Q: What does r2SCAN give for a (001)-oriented Ti₄CO surface (space group I4̄m2)?
A: The surface energy per unit area is 2.02 J/m².

Q: What does AMSET (on r2SCAN's bands) give for MgCd₂Se₃ (space group Imm2)?
A: The μ_n (photodiode) is 233.0 cm2/V·s and the hole drift mobility in the photodiode is 15.7 cm2/V·s.

Task: estimate the r2SCAN result for LaPt (space group Cmcm).
Answer: Drude plasma frequency calculated with r2SCAN 5.33 eV, r2SCAN square-wire resistivity ρ (w = 8 nm, T = 300 K) 22.5 μΩ-cm, phonon-limited resistivity at 77 K from the Ziman formula (r2SCAN) 3.98 μΩ-cm, electron transport lifetime τ_tr at 300 K (Drude model, r2SCAN) 9.4 fs, temperature coefficient of resistivity (TCR) due to electron-phonon scattering at 300 K, calculated with r2SCAN 0.341 % per K and electrical resistivity anisotropy ratio (max/min) 1.84

In the lab, BaGa2As2 (P21/c) shows a volume of 25.62 Å³/atom (200 K, diffraction).
Q: What does r2SCAN+rVV10 give for BaGa2As2 (space group P21/c)?
A: The volume per atom is 25.5 Å³/atom.

Task: estimate the r2SCAN result for a (101)-oriented ZnCN₂ surface (space group P4₂/mmc).
Answer: ionization potential 5.77 eV

Q: What does r2SCAN+D4 give for ScGeTe₄ (space group Cmc2₁)?
A: The volume per atom is 30.1 Å³/atom.

Q: What does r2SCANh give for RaZr₆O₁₃ (space group P1̄)?
A: The computed E_g^dir is 5.40 eV, the computed band gap including spin-orbit coupling is 5.34 eV, the density ρ is 5.80 g/cm³ and the E_compound − E_competing phases is 75 meV per atom.

Task: estimate the r2SCAN result for the (201) surface of Nb6RhPd (space group Pm-3).
Answer: surface energy per unit area 2.59 J/m²

Q: What does phonons alone in r2SCAN, at 300 K give for Ca2ZnSi (space group Amm2) (spin-orbit: if heavy)?
A: The phonon contribution to the electrical resistivity at 300 K is 34.57 μΩ-cm and the electronic mean free path ℓ at T = 300 K from r²SCAN, with any spin–orbit coupling correction included is 8.9 nm.

Task: estimate the r2SCAN result for a (401)-oriented Rb₂Te₅ surface (space group C2/m) (remark: perhaps lowered by a distortion).
Answer: surface energy per unit area 0.20 J/m²

Task: estimate the r2SCAN+U result for ilmenite-type ZnSnO₃ (space group R3̄).
Answer: rigidity modulus 48 GPa and elastic modulus 131 GPa

Task: estimate the r2SCAN result for Sr₂ZnWO₆ (space group I4/m).
Answer: density ρ 6.92 g/cm³, E_compound − E_competing phases -4 meV per atom and E_coh per atom 5.72 eV atom⁻¹

Q: What does r2SCAN give for a (111)-oriented La₁₂Ni₆Pb surface (space group Im3̄) (non-spin-polarized)?
A: The surface energy per unit area is 0.82 J/m².

Q: What does r2SCAN with spin-orbit coupling give for rutile SnO₂ (space group P4₂/mnm) (temperature: 600, doping: 21)?
A: The peak thermoelectric power factor (PF) for electrons at 600 K with a constant relaxation time of 10 fs is 5.4 μW/(cm K²), the maximum n-type power factor along the best axis at 600 K (τ = 10 fs) is 6.1 μW/(cm K²), the conductivity mass for p-type doping of 10²¹ cm⁻³ at 600 K is 2.17 m₀, the p-type power factor maximised over carrier concentration at 600 K for a 10 fs scattering time is 13.5 μW/(cm K²) and the (S²σ)_max for hole doping along the highest-PF axis (CRTA, τ = 10 fs, T = 600 K) is 14.3 μW/(cm K²).

Task: estimate the r2SCAN, from the optical spectrum result for TiTa₃ (space group Amm2).
Answer: Drude plasma energy ħω_p 5.47 eV

Q: What does G0W0 from r2SCAN give for Mg₃TeO₆ (space group R3̄)?
A: The offset of the lowest direct bandgap above the fundamental bandgap in one-shot GW before excitonic corrections is 0.25 eV.